* Pt7Pd (Fm-3m, no. 225): PBEsol+DMFT largest persistent d-electron local moment in the paramagnet 0.101 Bohr magnetons, largest instantaneous d-shell magnetic moment 0.760 Bohr magnetons, quasiparticle mass enhancement factor m*/m_b 1.019
* TaV2C2 (Immm, no. 71): DFT-HSE06 (remark: without LO-TO splitting) maximum zone-center phonon frequency (no LO-TO splitting) 743 cm⁻¹
* CaPdCl5 (C2/c, no. 15): DFT-r2SCAN d_avg (Cl site to first-shell neighbours) 2.462 Å
* SrCaAu2Ga2 (P-3m1): SevenNet-0 (machine-learned potential) Hill shear modulus 15.26 GPa, Young's modulus E in the Hill approximation 41.35 GPa, c11 87.35 GPa, c12 51.82 GPa, c13 32.80 GPa, c33 48.70 GPa
* MgO (P3m1): r2SCAN+D4 calculated min. direct gap 4.282 eV; vs experimental value: MgO (Fm-3m): band gap = 7.8 eV (direct)
* magnesium titanate (Cmc21, no. 36): DFT-PBEsol (remark: doubtful: two programs disagree under PBEsol) lowest ω_opt(Γ) (< 0 if imaginary) 47.99 cm⁻¹
* In2AlNP2 (P3m1): DFT-PBEsol volume 20 Å3/atom
* MgSiO3 (R3c), at 1.5 GPa: M06 calculated min. direct gap 8.646 eV; vs experimental value: MgSiO3 (enstatite, Pbca) at ambient pressure: band gap = 8.8 eV (300 K, normal-incidence specular reflectance)
* zincblende aluminum arsenide (F-43m, no. 216), +0.75% biaxial strain in the (001) plane: DFT-PBEsol calculated min. direct gap 1.790 eV; vs experimental value: unstrained AlAs (F-43m): smallest direct gap = 3.02 eV (at room temperature)
* AgAl4 (I4/mmm, no. 139): PET-OMAD-S (machine-learned potential) volume 16 Å3/atom
* Ga3AlP2As2 (R3m, no. 160), +3% biaxial strain in the (11-20) plane, other dimensions held: r2SCAN+D3(BJ)-ATM calculated min. direct gap 1.149 eV
* Zr2SnS2Se4 (P3m1, no. 156), -1.2% uniaxial strain along [11-20]: DFT (LDA) volume 23 Å3/atom
* LiBrF2 (P63/mmc, no. 194): PET-MAD-S 1.6 (machine-learned potential) (remark: without LO-TO splitting) maximum zone-center phonon frequency (no LO-TO splitting) 514 cm⁻¹
* Ga6P3As2Sb (P3m1): PET-MAD-S 1.6 (machine-learned potential) volume 22 Å3/atom
* Tb2MnCo3Si4 (C222, no. 21): DFT-PBEsol N(E) within ~0.4 eV of E_F 1.680 states/eV per atom, spin polarisation in the vicinity of the Fermi level -55.79 %, highest Gamma-point phonon wavenumber of the calculated cell 438.1 cm⁻¹, highest spin moment of any atom 5.953 Bohr magnetons, TbMn2Si2–TbCo2Si2 mixing energy (I4/mmm endmembers as reference) 5.854 meV atom⁻¹
* ordered In0.5Ga1.5O3 (R-3, no. 148), on the lattice of InAl3O6: ωB97X calculated min. direct gap 9.880 eV; vs experimental value: In0.5Ga1.5O3 (alloy, monoclinic beta-Ga2O3 type (dominant), C2/m): band gap = 4.55 eV (film)
* ordered HgSi0.25Ge0.75 (Pmm2, no. 25): DFT-r2SCAN (remark: doubtful: two programs disagree under PBEsol) average of the 4 shortest interatomic distances from the Hg site 2.836 Å
* CaCo2Si2 (I4/mmm, no. 139), on the lattice of CaAg2Si2: DFT-PBEsol N(E) within ~0.2 eV of E_F 0.623 states/eV per atom, spin polarisation in the vicinity of the Fermi level 8.86 %, highest spin moment of any atom 0.514 Bohr magnetons, intraband plasma frequency ω_p (isotropic average) 4.182 eV, ħω_p,ab 4.375 eV, Drude plasma energy ħω_p along the c axis 3.768 eV
* Li7O2Cl3 (I4/mmm): PET-OMat-S (machine-learned potential) volume 13 Å3/atom
* Au3Al (P-6m2, no. 187): DFT-HSE06 calculated energy band gap 0.0 eV
* MgCdSTe (R3m, no. 160), +2% biaxial strain in the (0001) plane, other dimensions held: DFT-PBEsol energy relative to the unstrained structure 7.025 meV atom⁻¹, average of the two in-plane principal stresses (tension taken as positive) 1.963 GPa
* Y4Cu4O4SSe3 (P4mm, no. 99): DFT-PBEsol B_0 94 GPa
* L21 ScNi2Sn: LAK N(E) within ~0.2 eV of E_F 0.608 states/eV per atom, mean Fermi velocity ⟨v_F⟩ 3.815 10⁵ m/s
* ZrNbAl (P63/mmc): DFT-HSE06 N(E) within ~0.2 eV of E_F 0.320 states/eV per atom, Hill shear modulus 75.25 GPa, Young's modulus E in the Hill approximation 191.2 GPa, c11 249.0 GPa, c12 111.5 GPa, c13 55.12 GPa
* WPtS3Se (Cm): rVV10 calculated energy band gap 0.0 eV
* Zn5S2Te3 (Imm2): optB88-vdW hole effective mass (harmonic mean over directions) 0.366 m_e
* MgLa2 (Cmcm, no. 63), +1% biaxial strain in the (001) plane, other dimensions held: SevenNet-l3i5 (machine-learned potential) (remark: without LO-TO splitting) maximum zone-center phonon frequency (no LO-TO splitting) 166 cm⁻¹
* Sr2FeCuO6 (R-3, no. 148): DFT-r2SCAN (remark: doubtful) heat of formation -1.9 eV/atom
* Hf6NiGe2 (P-62m, no. 189), -1% uniaxial strain along [0001]: DFT-r2SCAN mean ε_trans 0.343 %
* ordered CdI0.5Cl1.5 (Cm, no. 8): rVV10 calculated min. direct gap 1.935 eV
* austenite Mn2NiGa: PBEsol+SOC N(E) within ~0.2 eV of E_F 1.633 states/eV per atom, highest spin moment of any atom 3.310 Bohr magnetons, magnitude of the largest atomic orbital magnetic moment 0.045 Bohr magnetons
* Pd2Si3 (P63/mmc, no. 194): DFT-PBEsol c33 277.6 GPa, c44 4.66 GPa, Poisson's ratio (Voigt–Reuss–Hill average) 0.451